Simulation summary

Zr4Ag (I4/mmm) by GGA-PBEsol -> N(E) within ~0.4 eV of E_F 0.957 states/eV per atom
CaPbCu4O6 (P21/m), 2 + 2 superlattice by r²SCAN -> formation enthalpy -1.16 eV atom⁻¹
CoNbGe (Pnma) by GGA-PBEsol -> formation enthalpy -0.55 eV atom⁻¹
NbS2H, sheet by HSE06+D3 -> calculated band gap 3.27 eV
CuLiSrO₂ (Imma), 1 + 1 superlattice by GGA-PBEsol -> formation enthalpy -1.75 eV atom⁻¹
Fe4Al3Si (P4/mmm) by LDA -> N(E) within ~0.4 eV of E_F 1.046 states/eV per atom, spin polarization ratio near the Fermi energy -28.44 %, max. atomic spin moment m_s 0.597 μ_B
Ag₂CaSrAs₂ (P3̄m1) by RPA@r²SCAN -> formation enthalpy -0.85 eV atom⁻¹
CrTiLi₂Se₄ (P2/m) by r²SCAN -> density ρ 4.733 g/cm3, mean distance to the closest neighbouring atom 2.619 angstrom, lattice constant a 6.467 angstrom, lattice constant b 3.711 angstrom, unit cell dimension c 6.632 angstrom, β angle of the conventional unit cell 108.7 degrees
Ga₃Al₃Pd₄ (P2/c), 2 + 2 superlattice by PET-OMat-S (machine-learned potential) -> formation enthalpy -0.65 eV atom⁻¹
HfTi₂CrC₄ (Cm) by GGA-PBEsol -> N(E) within ~0.4 eV of E_F 0.428 states/eV per atom, spin polarization ratio near the Fermi energy 25.58 %, max. atomic spin moment m_s 0.937 μ_B
InSc₂S (P6₃/mmc) by SevenNet-l3i5 (machine-learned potential) -> atomic volume 20.7 Å^3/atom
SnHf₂ (I4/mmm) by LDA -> atomic volume 20.5 Å^3/atom
GdRuPd (Imma) by GGA-PBEsol -> N(E) within ~0.4 eV of E_F 0.772 states/eV per atom, spin polarization ratio near the Fermi energy -4.54 %, max. atomic spin moment m_s 6.820 μ_B
Zr2SnPt (Amm2), 1 + 1 superlattice by GGA-PBEsol -> formation enthalpy -0.73 eV atom⁻¹
Ni₃CoSe₂S₂ (Cmm2), 1 + 1 superlattice by GGA-PBEsol -> atomic volume 16.7 Å^3/atom
Zn₄Cu₂La₂SiGe (Pmm2), 1 + 1 superlattice by PET-OMat-S (machine-learned potential) -> Hill-averaged shear modulus G_H 39.97 GPa, E_VRH 103.0 GPa, isotropic Poisson ratio (VRH) 0.288, longitudinal acoustic velocity (polycrystalline average) 4.450 km s⁻¹, polycrystalline transverse sound velocity 2.427 km s⁻¹, θ_D from the mean sound velocity 303.2 K
GaCo₂Sr (Pmmn) by GGA-PBEsol -> atomic volume 19.4 Å^3/atom
BiSr₄SbBr₂ (P2₁/m), 2 + 2 superlattice by HSE -> Sb–neighbour distance averaged over the 6 closest atoms 3.244 angstrom, Bi–neighbour distance averaged over the 6 closest atoms 3.282 angstrom
Cd₂NaKSb₂ (P3̄m1) by HSE (remark: doubtful: it includes the strain energy of another functional's geometry) -> formation enthalpy -0.42 eV atom⁻¹
Y₆AsPTe₄ (P2₁/m), 2 + 2 superlattice by MACE-MPA-0 (machine-learned potential) -> B_0 65 GPa
Ag₂PdSe (Cmcm) by SCAN+rVV10 -> N(E) within ~0.4 eV of E_F 0.151 states/eV per atom
FeRhPt (I4mm) by PBEsol+DMFT (remark: not the ground state) -> largest lasting magnetic moment of any d shell in the paramagnetic regime 2.242 μ_B, maximum short-time (τ = 0) d-shell moment 2.635 μ_B
L12 Pt₃Fe by GGA-PBEsol (remark: not the ground state) -> density ρ 18.57 g/cm3, mean distance to the closest neighbouring atom 2.727 angstrom, lattice constant a 3.856 angstrom, Fe–neighbour distance averaged over the 12 closest atoms 2.727 angstrom; vs experimental value: density 18.42 g/cm³ (isoferroplatinum, calculated from X-ray cell), a = 3.866 Å (X-ray powder diffraction)
Ti₂I₅Br (Amm2) by LDA (remark: doubtful: it includes the strain energy of another functional's geometry) -> formation enthalpy -1.26 eV atom⁻¹
RbAuC2 (P42/mmc) by GGA-PBEsol -> formation enthalpy 0.27 eV atom⁻¹
TiZrSi (Pma2), 2 + 2 superlattice by PET-MAD-S 1.6 (machine-learned potential) -> formation enthalpy -0.63 eV atom⁻¹
Cu₂Al₂Rh (P4/m), 1 + 1 superlattice by GGA-PBEsol -> atomic volume 12.8 Å^3/atom
CuAgSc2S4 (I-4), 1 + 1 superlattice by MACE-MPA-0 (machine-learned potential) -> θ_D from the mean sound velocity 202.5 K
Ni2Sn3 (P-3m1) by r²SCAN -> N(E) within ~0.4 eV of E_F 0.518 states/eV per atom
PbAgLa (P6₃mc) by OFR2 -> N(E) within ~0.4 eV of E_F 0.251 states/eV per atom
BaAuSi (P-6m2) by GGA-PBEsol -> calculated band gap 0.00 eV
BaHOCl (P63mc) by r²SCAN+D3(BJ) -> conduction-band effective mass 0.44 m₀